Calculations on tetragonal SrPd2Si2 (space group P4/nmm) (sheared by +1.12% between the [001] and [110] axes) with PBEsol yield a density of states N(E) averaged over approximately E_F ± 0.2 eV of 0.456 states/eV per atom, a strain energy of 0.403 meV per atom and a shear stress τ of 0.643 GPa.
Calculations on hexagonal titanium nitride (TiN) (space group P-6m2) with LDA yield a density of states N(E) averaged over approximately E_F ± 0.4 eV of 0.790 states/eV per atom, a spin polarization near the Fermi level of 3.98 % and a max. atomic spin moment m_s of 0.122 Bohr magnetons.
As measured, unstrained LiCrO2 (R-3m) has a volume of 8.76 Å³/atom (diffraction). Calculations on O3-lithium chromium oxide ([0001] axis strained uniaxially by +0.8%) with r2SCAN (remark: not the ground state) yield a mean atomic volume of 9 Å^3/atom.
Calculations on cubic Na2LiCoH6 (space group Fm-3m) with PET-OMat-S (machine-learned potential) yield a lowest q = 0 optical phonon frequency ν_opt (minus sign if imaginary) of 168.1 cm⁻¹.
Calculations on rhombohedral Y2ScAlO6 (space group R-3) (uniaxially strained by +1.6% along [0001], zero transverse strain) with SevenNet-l3i5 (machine-learned potential) (remark: without LO-TO splitting) yield a maximum zone-center phonon frequency (no LO-TO splitting) of 674 cm⁻¹.
With LDA, we obtain for Au8Zn2Mg (space group C2/m) a density of states N(E) averaged over approximately E_F ± 0.4 eV of 0.250 states/eV per atom.
Calculations on orthorhombic RuPd3Ir2Si3 (space group Amm2) with r2SCAN yield a lattice parameter a of 3.722 Å, a unit-cell edge length b of 10.94 Å, a c of 6.225 Å, a density of 11.65 g/cc and a mean NN distance of 2.406 Å.
As measured, unstrained KO (Cmce) has a volume of 19.10 Å³/atom (diffraction). Calculations on orthorhombic potassium peroxide (KO) (space group Cmce) ([100] axis strained uniaxially by +1.5%) with LDA yield a mean atomic volume of 17 Å^3/atom.
With rev-vdW-DF2, we obtain for rhombohedral ordered Sn0.5Si1.5O3 (space group R3) (at the lattice parameters of SnGe3O6) (remark: doubtful) an electron effective mass of 1.72 mₑ.
Calculations on trigonal BeCd5Se6 (space group P3m1) with r2SCAN yield a mean atomic volume of 27 Å^3/atom.
With HSE06, we obtain for tetragonal Co2PtCu (space group P4mm) a density of states N(E) averaged over approximately E_F ± 0.2 eV of 0.331 states/eV per atom, a spin polarization near the Fermi level of -31.74 % and a max. atomic spin moment m_s of 2.222 Bohr magnetons.
With LDA, we obtain for CaRuC (space group P4/nmm) (at 6 GPa) a calculated bandgap energy of 0.0 eV.
With LDA, we obtain for ZrTi2VC4 (space group C2/m) a mean atomic volume of 10 Å^3/atom.
With MACE-MPA-0 (machine-learned potential), we obtain for cubic CrAg3S4 (space group P-43m) a mean atomic volume of 30 Å^3/atom.
With r2SCAN, we obtain for Ti2NbGa2 (space group P4/mbm) a single-crystal elastic constant C33 of 138.8 GPa, a single-crystal elastic constant C44 of 102.6 GPa, a Poisson's ratio (Hill) of 0.303, a polycrystalline longitudinal sound velocity of 5.809 km/s, an aggregate shear-wave velocity V_S of 3.089 km/s and a Debye characteristic temperature from elastic data of 404.9 K.
Calculations on monoclinic ZrVSi2O7 (space group C2) ((001)-layered antiferromagnetic order) with HSE06 yield a net magnetization of 0.0 Bohr magnetons per atom.
Calculations on Zr3PdNi3P4 (space group Pm) with SOGGA yield a formation energy of -1.1 eV atom⁻¹.
As measured, unstrained Ge (P43212) has a volume of 20.45 Å³/atom (diffraction). Calculations on tetragonal germanium (Ge) (space group P4_32_12) (ε_biax = -1.5% in the (100) plane) with PBEsol yield a mean atomic volume of 20 Å^3/atom.
Calculations on Ta3W4 (space group R3m) with r2SCAN yield a formation energy of -0.1 eV atom⁻¹.
Calculations on rhombohedral ScHI2 (space group R3m) (sheared by +3% between the [1-100] and [0001] axes) with HSE03 yield a calculated bandgap energy of 2.7 eV.
Calculations on Fe2BC3 (space group Fmm2) with PBEsol (remark: without LO-TO splitting) yield a maximum zone-center phonon frequency (no LO-TO splitting) of 1253 cm⁻¹.
Calculations on monoclinic K2BaCd2Se4 (space group C2/m) with B3LYP yield a calculated bandgap energy of 2.5 eV.
Calculations on rhombohedral BeHgZn2Se4 (space group R3m) with TPSS yield a calculated bandgap energy of 0.5 eV.
With PBEsol, we obtain for rhombohedral ordered CdS0.8Se0.2 (space group R3m) (ε_biax = +0.5% in the (0001) plane) an electron effective mass of 0.09 mₑ.